Simulation summary

Calculations on ordered Ba$_{0.5}$Sr$_{0.5}$TiO$_{3}$ [No. 38] with MACE-MPA-0 (machine-learned potential) yield an energy relative to the Pmm2 order of 3.846 meV/atom.
Experiment gives PbS (Fm-3m) a volume of 25.91 Å³/atom (150 K, diffraction). With r2SCAN, we obtain for rock salt PbS [No. 225] a volume of 26.6 Å³/atom.
With PBE0, we obtain for ordered Cs$_{0.5}$Rb$_{0.5}$PbI$_{3}$ [No. 123] a calculated smallest direct gap of 2.583 eV.
With r2SCAN, we obtain for Co3PdMn2 [P3m1] a density of states within about 0.2 eV of the Fermi level of 0.890 states/eV per atom, a spin polarisation near the Fermi level of -24.69 % and a largest spin moment on one atom of 2.311 μB.
With PET-OMat-S (machine-learned potential), we obtain for LiCs2SbCl6 [P4/mmm] (remark: without LO-TO splitting) a highest zone-center phonon frequency of 252 cm-1.
Calculations on AlAs [No. 63] with GFN1-xTB (tight binding) (remark: doubtful) yield an energy relative to the zinc blende structure of -92.22 meV/atom.
With CHGNet 0.3.0 (machine-learned potential), we obtain for Na$_{2}$CoFeF$_{6}$ [No. 12] a volume of 12.2 Å³/atom.
In experiments on unstrained CuGaSSe (I-42d), the optical gap is 1.92 eV (absorption). Calculations on CuGaSSe [Cc] (+2.4% biaxial strain in the (100) plane) with r2SCAN yield a calculated band gap of 0.47 eV.